First-principles data

AgCu2PS4 (Pmn21), +0.8% uniaxial strain along [010] by GGA-PBEsol (remark: doubtful) -> direction-averaged optical dielectric constant 9.385, directionally averaged long-wavelength refractive index 3.063
As1 La1 Pd1 (I4₁md, no. 109) by r²SCAN -> DOS within ~0.2 eV of EF 0.381 states/eV per atom
Ga1 Si1 V4 (P4/mmm, no. 123) by r²SCAN -> lowest zone-center optical phonon frequency (negative if imaginary) 155.2 cm⁻¹
Pd3 Ta1 (I4/mmm, no. 139), at the lattice parameters of TaNi₃ by N12 -> calculated band-gap energy 0.00 eV
Mn3 Nb2 V1 (P4/mmm, no. 123) by AM05 -> DOS within ~0.4 eV of EF 0.582 states/eV per atom
Cl2 I2 Li3 Na1 (C2, no. 5) by GGA-PBEsol -> B0 18 GPa
Mo2 Ru1 (P-3m1, no. 164) by HSE12 -> calculated band-gap energy 0.00 eV
Hg1 Te1 (F-43m, no. 216), ε_[111] = +2%, uniaxial by GGA-PBEsol -> energy difference ΔE with respect to the unstrained lattice 2.278 meV atom⁻¹, uniaxial stress (tension positive) 1.085 GPa
Ge1 Nb2 Si7 W2 (P4mm, no. 99) by MACE-MPA-0 (machine-learned potential) (remark: without LO-TO splitting) -> maximum zone-center phonon frequency (no LO-TO splitting) 387 cm⁻¹
As5 Ta3 (Cmcm, no. 63) by rev-vdW-DF2 -> DOS within ~0.4 eV of EF 0.482 states/eV per atom
Al7 Ru2 (P-31m, no. 162) by GGA-PBEsol -> mean atomic volume 14.7 Å³/atom
InAlPAs (Pmm2), -1.5% uniaxial strain along [001] by HSE -> calculated smallest direct gap 1.671 eV, energy difference ΔE with respect to the unstrained lattice 1.143 meV atom⁻¹, uniaxial stress (tension positive) -0.990 GPa
Ba1 O2 (Immm, no. 71) by GGA-PBEsol -> direction-averaged optical dielectric constant 3.529, directionally averaged long-wavelength refractive index 1.878; vs measured: Ba1 O2 (I4/mmm): refractive index = 1.775 (at 589 nm, middle principal value)
α-SnS, under biaxial strain of -2.25% in the (001) plane by GGA-PBEsol (remark: doubtful: it relaxed to a cell whose proportions differ from the given one's by over 8%) -> calculated band-gap energy 0.42 eV; vs measured: unstrained SnS (alpha-SnS, orthorhombic Pnma): band gap = 1.05 eV
Mg2 Se4 Sn1 (I-42m, no. 121) by MS-PBEl -> calculated smallest direct gap 2.210 eV
full-Heusler Co₂FeAl, ε_[001] = -3.6%, uniaxial by EAM (force field) -> lowest zone-center optical phonon frequency (negative if imaginary) 194.4 cm⁻¹